zinc-blende GaN (space group F-43m) was studied in DFT (PBEsol), where its directionally averaged lattice thermal conductivity κ_L at 300 K equals 197.4 W/mK and its directionally averaged lattice thermal conductivity at 300 K without isotope scattering equals 271.8 W/mK. Measurements on GaN (wurtzite, P63mc) find a thermal conductivity of 2 W/(cm K). orthorhombic GeSi11 (space group Pmm2) was studied in GFN1-xTB (tight binding) (remark: without LO-TO splitting), where its maximum zone-center phonon frequency (no LO-TO splitting) equals 441 cm⁻¹. cubic Ba2ZrPdO6 (space group Fm-3m) was studied in HSE06 hybrid DFT (remark: doubtful), where its effective mass of electrons equals 0.39 m_e. Within DFT (PBEsol), AgAlTe2 (space group I-42d) is found to have a stiffness matrix element C44 of 23.71 GPa, a Poisson's ratio ν_H in the Hill approximation of 0.343, an aggregate compressional wave velocity V_P of 3.685 km s⁻¹, an isotropic aggregate V_S of 1.801 km s⁻¹ and a Debye temperature (elastic) of 194.0 K. rhombohedral FrRb2Ag3As2 (space group R-3m) was studied in MS2, where its calculated band gap E_g equals 1.31 eV. Within HSE06 hybrid DFT, orthorhombic TaMo3 (space group Immm) (+1.5% shear strain between [010] and [001]) (remark: without LO-TO splitting) is found to have a maximum zone-center phonon frequency (no LO-TO splitting) of 269 cm⁻¹. tetragonal Cu3AgCl4 (space group I-42m) (+1.6% biaxial strain in the (001) plane) was studied in DFT-LDA, where its V/N equals 19.5 A^3/atom. Within r2SCAN meta-GGA, orthorhombic V2Al (space group Cmcm) (+1% biaxial strain in the (010) plane) (remark: without LO-TO splitting) is found to have a maximum zone-center phonon frequency (no LO-TO splitting) of 390 cm⁻¹. Within DFT (PBEsol), monoclinic Mg3Pd6AgAu2 (space group C2/m) is found to have a V/N of 15.5 A^3/atom. Nb6WPt (space group I4/mmm) was studied in HSE06 hybrid DFT, where its lowest zone-centre optic mode frequency (negative when imaginary) equals 106.5 cm⁻¹. Within optPBE-vdW, tetragonal RuAl (space group P42/mmc) is found to have a V/N of 14.4 A^3/atom. Experimentally, RuAl (Pm-3m) has a volume of 13.39 Å³/atom (diffraction). rhombohedral SnGeO3 (space group R-3) was studied in DFT-LDA, where its lowest zone-centre optic mode frequency (negative when imaginary) equals 114.6 cm⁻¹. trigonal Sr2CaSe3 (space group P-3m1) was studied in DFT (PBEsol), where its stiffness matrix element C13 equals 32.22 GPa, its stiffness matrix element C33 equals 78.74 GPa, its stiffness matrix element C44 equals 38.98 GPa, its Poisson's ratio ν_H in the Hill approximation equals 0.235, its aggregate compressional wave velocity V_P equals 4.463 km s⁻¹ and its isotropic aggregate V_S equals 2.627 km s⁻¹. tetragonal Mg2AuGaSe4 (space group I-42m) was studied in DFT-LDA, where its calculated band gap E_g equals 0.69 eV. Within DFT (PBEsol), tetragonal TiCu2Ag (space group P4mm) (remark: without LO-TO splitting) is found to have a maximum zone-center phonon frequency (no LO-TO splitting) of 251 cm⁻¹. Within HSE06 hybrid DFT, V2InC (space group P63/mmc) is found to have an electronic DOS in a window of about ±0.2 eV centered on the Fermi energy of 0.439 states/eV per atom. Within GW (G₀W₀@r²SCAN), cubic MgGa2Se4 (space group Fd-3m) (on the lattice of MgSc2Se4) is found to have a calculated lowest direct bandgap of 1.345 eV. As measured, unstrained MgGa2Se4 (defect chalcopyrite-like, tetragonal, I-4) has a band gap of 2.96 eV (powder, 300 K, UV-Vis-NIR diffuse reflectance). Within PET-OMat-S (machine-learned potential), NiMn (space group R-3m) is found to have an E_form of 0.00 eV/atom. Within r2SCAN meta-GGA, hexagonal Ti4InSiN2 (space group P-6m2) is found to have an E_form of -1.26 eV/atom. Within r2SCAN meta-GGA, orthorhombic ordered Zr0.5Ti1.5N (space group Imma) is found to have a V/N of 13.3 A^3/atom. trigonal KIrSe2 (space group P-3m1) was studied in optB88-vdW, where its hole effective mass (harmonic mean over directions) equals 0.977 m_e, its polycrystalline shear modulus in the Voigt-Reuss-Hill approximation equals 31.05 GPa, its Young's modulus (Voigt–Reuss–Hill average) equals 79.32 GPa, its stiffness matrix element C11 equals 112.1 GPa and its stiffness matrix element C12 equals 43.86 GPa. tetragonal NiAu4Cd (space group P4/mmm) was studied in r²SCAN+rVV10, where its V/N equals 16.4 A^3/atom. tetragonal Mg5Y3 (space group I4/mmm) was studied in DFT (PBEsol), where its electronic DOS in a window of about ±0.2 eV centered on the Fermi energy equals 0.813 states/eV per atom, its polycrystalline shear modulus in the Voigt-Reuss-Hill approximation equals 25.17 GPa, its Young's modulus (Voigt–Reuss–Hill average) equals 63.18 GPa, its stiffness matrix element C11 equals 89.14 GPa, its stiffness matrix element C12 equals 0.94 GPa and its stiffness matrix element C13 equals 37.62 GPa. monoclinic Al2Se2S (space group Cm) (on the lattice of Ga2Se2S) was studied in HSE06+D3(BJ), where its calculated band gap E_g equals 2.93 eV.